Simulation summary

B2 RuSc; RPBE; second-order elastic constant C44: 41.37 GPa; Voigt-Reuss-Hill Poisson ratio ν_VRH: 0.328; longitudinal wave speed cL in a polycrystal: 5.295 km/s; shear sound speed (polycrystalline): 2.677 km/s; elastic Debye temperature θD: 347.8 K
PbSi4Ge5 (space group R3m); MACE-MPA-0 (machine-learned potential); second-order elastic constant C44: 25.52 GPa
CoSe (space group Fm-3m), at 3 GPa; PBE; second-order elastic constant C44: 17.84 GPa; Voigt-Reuss-Hill Poisson ratio ν_VRH: 0.379
Cd7MgS6Se2 (space group P3m1); PET-MAD-S 1.6 (machine-learned potential); second-order elastic constant C44: 13.35 GPa; Voigt-Reuss-Hill Poisson ratio ν_VRH: 0.376; longitudinal wave speed cL in a polycrystal: 4.084 km/s; shear sound speed (polycrystalline): 1.822 km/s; elastic Debye temperature θD: 207.0 K
Mo4VSi10 (space group I4/mmm); PET-OMAD-S (machine-learned potential); second-order elastic constant C44: 162.5 GPa; Voigt-Reuss-Hill Poisson ratio ν_VRH: 0.186; longitudinal wave speed cL in a polycrystal: 8.179 km/s; shear sound speed (polycrystalline): 5.079 km/s; elastic Debye temperature θD: 706.7 K
NiSi2 (space group Fm-3m); PBE; second-order elastic constant C44: 68.76 GPa
Ag; PBE; second-order elastic constant C44: 42.12 GPa; vs measured: C44 46 GPa (fcc, single crystal)
La2PN (space group P4/mmm); PET-OMat-S (machine-learned potential); second-order elastic constant C44: 40.71 GPa
Ga2AlN3 (space group I-4m2); MACE-MPA-0 (machine-learned potential); second-order elastic constant C44: 152.5 GPa
Hg2Mg2S3Se (space group P3m1); PET-OMAD-S (machine-learned potential); second-order elastic constant C44: 12.38 GPa; Voigt-Reuss-Hill Poisson ratio ν_VRH: 0.378; longitudinal wave speed cL in a polycrystal: 3.733 km/s; shear sound speed (polycrystalline): 1.654 km/s; elastic Debye temperature θD: 190.7 K
Mo3Ru5 (space group R32); PET-OMat-S (machine-learned potential); second-order elastic constant C44: 92.13 GPa; Voigt-Reuss-Hill Poisson ratio ν_VRH: 0.407; longitudinal wave speed cL in a polycrystal: 5.471 km/s; shear sound speed (polycrystalline): 2.167 km/s; elastic Debye temperature θD: 298.0 K
Al2Co3Ti (space group P-3m1); PET-OMat-S (machine-learned potential); second-order elastic constant C44: 62.89 GPa
AlGaInSb3 (space group P3m1); PET-OMat-S (machine-learned potential); second-order elastic constant C44: 20.46 GPa; Voigt-Reuss-Hill Poisson ratio ν_VRH: 0.273; estimated Vickers hardness (empirical correlation): 3.405 GPa; longitudinal wave speed cL in a polycrystal: 3.821 km/s; shear sound speed (polycrystalline): 2.134 km/s; elastic Debye temperature θD: 222.2 K
AlGaCu2O4 (space group P-3m1); MACE-MPA-0 (machine-learned potential); second-order elastic constant C44: 35.17 GPa; Voigt-Reuss-Hill Poisson ratio ν_VRH: 0.314; longitudinal wave speed cL in a polycrystal: 6.562 km/s; shear sound speed (polycrystalline): 3.418 km/s; elastic Debye temperature θD: 514.1 K
Pd (space group Fm-3m); PBEsol; second-order elastic constant C44: 77.16 GPa; vs measured: C44 71.37 GPa (single crystal, 293 K, ultrasonic)
Se (space group P3_121); PET-OMat-S+D3(BJ) (machine-learned potential); second-order elastic constant C44: 29.98 GPa; Voigt-Reuss-Hill Poisson ratio ν_VRH: 0.254; longitudinal wave speed cL in a polycrystal: 2.940 km/s; shear sound speed (polycrystalline): 1.689 km/s; elastic Debye temperature θD: 190.3 K; vs measured: C44 14.8 GPa (trigonal, single crystal, 298 K), Poisson's ratio 0.27 (trigonal, isotropic value calculated from elastic data), longitudinal speed of sound 3350 m/s (293 K), Debye temperature 152 K; Se (amorphous): transverse speed of sound 0.96 km/s (290 K)
rock-salt TaC (space group Fm-3m); LAK; second-order elastic constant C44: 189.1 GPa; Voigt-Reuss-Hill Poisson ratio ν_VRH: 0.220; longitudinal wave speed cL in a polycrystal: 6.700 km/s; shear sound speed (polycrystalline): 4.015 km/s; elastic Debye temperature θD: 588.6 K; vs measured: C44 190 GPa (B1, single crystal, neutron data), Poisson's ratio 0.24 (experiment of Brown et al. 1966), Debye temperature 616 K (calorimetric, per gram-atom basis, average or preferred value, low-temperature heat capacity)
AlIn2Sb3 (space group P3m1); PBEsol; second-order elastic constant C44: 20.37 GPa; Voigt-Reuss-Hill Poisson ratio ν_VRH: 0.287; estimated Vickers hardness (empirical correlation): 3.468 GPa; longitudinal wave speed cL in a polycrystal: 3.823 km/s; shear sound speed (polycrystalline): 2.091 km/s; elastic Debye temperature θD: 216.9 K
ScGa (space group Pm-3m); RPBE; second-order elastic constant C44: 60.44 GPa; Voigt-Reuss-Hill Poisson ratio ν_VRH: 0.313
ordered In0.5Ga0.5Sb (space group P3m1); PBE (remark: doubtful); second-order elastic constant C44: 18.61 GPa; Voigt-Reuss-Hill Poisson ratio ν_VRH: 0.261; estimated Vickers hardness (empirical correlation): 3.402 GPa; longitudinal wave speed cL in a polycrystal: 3.608 km/s; shear sound speed (polycrystalline): 2.053 km/s; elastic Debye temperature θD: 211.3 K
Au; r2SCAN; second-order elastic constant C44: 26.60 GPa; Voigt-Reuss-Hill Poisson ratio ν_VRH: 0.442; longitudinal wave speed cL in a polycrystal: 3.103 km/s; shear sound speed (polycrystalline): 1.002 km/s; elastic Debye temperature θD: 130.7 K; vs measured: C44 42 GPa (cubic, single crystal, 296.5 K), Poisson's ratio 0.42, longitudinal speed of sound 3280 m/s (fcc, 293 K), transverse speed of sound 1200 m/s (293 K, hard-drawn), Debye temperature 165 K (fcc, 0 K, calorimetric)
TaNbRu2 (space group I4/mmm); PET-MAD-S 1.6 (machine-learned potential) (remark: doubtful: it relaxed to a cell whose proportions differ from the given one's by over 8%); second-order elastic constant C44: 70.57 GPa; Voigt-Reuss-Hill Poisson ratio ν_VRH: 0.390; longitudinal wave speed cL in a polycrystal: 4.641 km/s; shear sound speed (polycrystalline): 1.972 km/s; elastic Debye temperature θD: 264.5 K
Cd2CaP2 (space group P-3m1); PET-MAD-S 1.6 (machine-learned potential); second-order elastic constant C44: 30.89 GPa; Voigt-Reuss-Hill Poisson ratio ν_VRH: 0.253; longitudinal wave speed cL in a polycrystal: 4.659 km/s; shear sound speed (polycrystalline): 2.680 km/s; elastic Debye temperature θD: 314.2 K
InSc3Y2N6 (space group P3m1); SevenNet-l3i5 (machine-learned potential); second-order elastic constant C44: 97.36 GPa; Voigt-Reuss-Hill Poisson ratio ν_VRH: 0.254; longitudinal wave speed cL in a polycrystal: 7.595 km/s; shear sound speed (polycrystalline): 4.361 km/s; elastic Debye temperature θD: 615.4 K
ZnSiO3 (space group R3m); MACE-MPA-0+D3(BJ) (machine-learned potential); second-order elastic constant C44: 31.24 GPa; Voigt-Reuss-Hill Poisson ratio ν_VRH: 0.283
NbZr4N5 (space group R-3m); SevenNet-l3i5 (machine-learned potential); second-order elastic constant C44: 143.4 GPa; Voigt-Reuss-Hill Poisson ratio ν_VRH: 0.304; longitudinal wave speed cL in a polycrystal: 7.457 km/s; shear sound speed (polycrystalline): 3.958 km/s; elastic Debye temperature θD: 574.9 K
SiGe (space group I-4m2); MACE-MPA-0 (machine-learned potential); second-order elastic constant C44: 57.90 GPa
InGa2Al3Sb6 (space group P31m); PET-MAD-S 1.6 (machine-learned potential); second-order elastic constant C44: 21.70 GPa; Voigt-Reuss-Hill Poisson ratio ν_VRH: 0.268; estimated Vickers hardness (empirical correlation): 4.067 GPa; longitudinal wave speed cL in a polycrystal: 4.168 km/s; shear sound speed (polycrystalline): 2.346 km/s; elastic Debye temperature θD: 249.7 K
PbGe9 (space group R3m); SevenNet-0 (machine-learned potential); second-order elastic constant C44: 9.80 GPa; Voigt-Reuss-Hill Poisson ratio ν_VRH: 0.392; longitudinal wave speed cL in a polycrystal: 3.075 km/s; shear sound speed (polycrystalline): 1.296 km/s; elastic Debye temperature θD: 147.7 K
NiO8ICl (space group R3); rVV10; second-order elastic constant C44: 17.58 GPa; highest spin moment of any atom: 1.524 μB; Voigt-Reuss-Hill Poisson ratio ν_VRH: 0.215
Al5B2N7 (space group R3m); PET-OMat-S (machine-learned potential); second-order elastic constant C44: 106.1 GPa; Voigt-Reuss-Hill Poisson ratio ν_VRH: 0.296; estimated Vickers hardness (empirical correlation): 15.18 GPa; longitudinal wave speed cL in a polycrystal: 10.38 km/s; shear sound speed (polycrystalline): 5.580 km/s; elastic Debye temperature θD: 880.4 K
Ga2Ni2YC (space group I4/mmm); PET-OMat-S (machine-learned potential); second-order elastic constant C44: 38.85 GPa; Voigt-Reuss-Hill Poisson ratio ν_VRH: 0.366